Simulation summary

rev-vdW-DF2 gives ordered Sn₀.₅Ge₀.₅S [#10] a D_calc of 4.60 g/cm³ and a formation energy with respect to competing phases of 32 meV atom⁻¹.
r2SCAN meta-GGA gives Ba₃Sr₂Nb₄O₁₅ [#164] a D_calc of 5.92 g/cm³, a formation energy with respect to competing phases of 2 meV atom⁻¹ and a cohesive energy Ec of 6.46 eV/atom.
r2SCAN meta-GGA predicts that TiNb5B6S6 [P31m] has an E_f of -1.06 eV/atom.
r2SCAN meta-GGA gives Heusler Pd₂ZrSn a V/N of 17.9 Å^3/atom.
Our DFT code (PBEsol) predicts that WSe2: monolayer WSe2 with 2 O added and 1 Se removed, structure 367d80 has a ΔE vs. initial structure of 2.07 eV.
DFT (PBE) predicts that BaSc2Ga2 [I4/mmm] has a V/N of 27.2 Å^3/atom.
Our DFT code (PBEsol) predicts that HfO2: monoclinic HfO2 with 1 C and 1 F added, and 3 O removed, in charge state −1, structure 9dcaaa has a ΔE vs. initial structure of -0.84 eV.
Our DFT code (PBEsol) gives Si: silicon with 2 B and 1 Pt added, and 1 Si removed, in charge state −2, structure ac905d a ΔE vs. initial structure of 0.68 eV.
r2SCAN meta-GGA gives EuF₃ [#194] (remark: the magnetic order is undecided) a largest local moment of 5.92 Bohr magnetons, a μ_0M_s of 1.42 T and a min(E_non-FM) − EFM of 0.0 meV per magnetic atom.
r2SCAN meta-GGA predicts that RbLuMo2O8 [P-3m1] has a total magnetic moment per atom of 0.00 μ_B/atom.
band alignment in G0W0 (on r2SCAN's bands) gives a (110) slab of TlGaS₂ [#140] a G0W0 ionization potential of 5.47 eV and a one-shot GW electron affinity at the most stable facet of 3.74 eV.
r2SCAN meta-GGA gives EuRu₂As₂ [#139] an E_f of -0.79 eV/atom.
r2SCAN+D4 gives ordered Ge₀.₆Si₀.₄Te [#8] a D_calc of 5.56 g/cm³.
r2SCAN meta-GGA predicts that the (001) surface of NaNi2As2 [C2/m] (another cut, no spin) has a γ_surf of 0.53 J m⁻².
r2SCAN meta-GGA gives BaSiN₂ [#64] a theoretical E_gap of 3.42 eV. Experimentally, it has an optical gap of 4.1 eV (roughly, at an unstated temperature).
DFT (PBE) gives BaLaIr₄Sn₄ [#99] an E_f of -0.49 eV/atom.
r2SCAN meta-GGA predicts that Nb3Re [Fm-3m] has an E_f of -0.23 eV/atom.
r2SCAN meta-GGA gives YAgS₂ [#6] a D_calc of 5.04 g/cm³ and a cohesive energy Ec of 4.74 eV/atom.
r2SCAN meta-GGA gives CsAu(IO3)4 [I-4] a V/N of 20.4 Å^3/atom. In experiments on CsAu(IO3)4 (C2), the volume is 17.16 Å³/atom (293 K, diffraction).
PET-OMat, on slabs that it relaxed and DFT didn't gives U2PtC2 [I4/mmm] (face: (0 0 1)) an average surface energy of the equilibrium crystal shape from slabs relaxed only with a machine-learning potential of 1.39 J m⁻², a Wulff area fraction of the predominant crystal form, from slabs optimized solely with a machine-learned interatomic potential of 49 %, a flatness of the Wulff polyhedron from surface slabs optimised solely by an ML potential of 1, an elongation ratio of the Wulff construction (ML-potential-relaxed slabs, no DFT relaxation) of 1.34, a sphericity of the equilibrium crystal shape (MLIP-only slab relaxation) of 0.91 and a {001} area fraction of the Wulff shape (slabs relaxed by MLIP only) of 9 %.
r2SCAN meta-GGA predicts that Ba₂ZnAsN [#2] has a V/N of 26.2 Å^3/atom.
VASP (PBE+U) gives the Sr center in 4-nm-thick Al₁Ga₁₆In₁₉N₃₆ an energy of the defect level above the VB edge of 0.7795 eV, a log₁₀ of the Shockley-Read-Hall (SRH) carrier lifetime of -9.03 s and an IQE at 1000 A/cm² of 8.26 %.
r2SCAN meta-GGA predicts that Sr2CoSbO6 [P-1] (remark: the magnetic order is undecided) has a μ_0M_s of 0.00 T.
r2SCAN meta-GGA gives CsCl-type ZrZn a V/N of 18.4 Å^3/atom. In experiments on ZrZn (Pm-3m), the volume is 18.56 Å³/atom (diffraction).
r2SCAN meta-GGA predicts that ScCu₄In [#216] has a V/N of 14.4 Å^3/atom.
HSE06 hybrid DFT predicts that Hg₂InTaO₆ [#148] has a theoretical min. direct gap of 2.57 eV.
r2SCAN+rVV10 predicts that a (001) slab of TaSe₂I₂ [#2] has an ionization potential (semilocal DFT) of 4.92 eV and a semilocal EA of 3.94 eV.
r2SCAN+rVV10 gives a (0001) slab of PbZn₂SnO₆ [#148] a VBM depth below vacuum of 7.08 eV.
VASP (PBEsol) gives hexagonal 4H-SiC with Al at a doping level of 10^20.3 cm⁻³ (growth conditions: 2100 °C, anion share 1) (remark: in holes, at the solubility limit) a log₁₀(doping limit/cm⁻³) of 20.62.
r2SCAN meta-GGA predicts that the (101) surface of YPd2Si [Pnma] has a work function of 3.08 eV.
DFT (PBE) gives type-B NiSi₂ on silicon doped at 3 × 10²⁰ cm⁻³ with aluminum occupying 1/3 of the sites in plane 0 a work of separation per unit area of 2.30 J m⁻².
r2SCAN meta-GGA gives Pr2Co2B2Cl [P-4m2] a V/N of 17.5 Å^3/atom.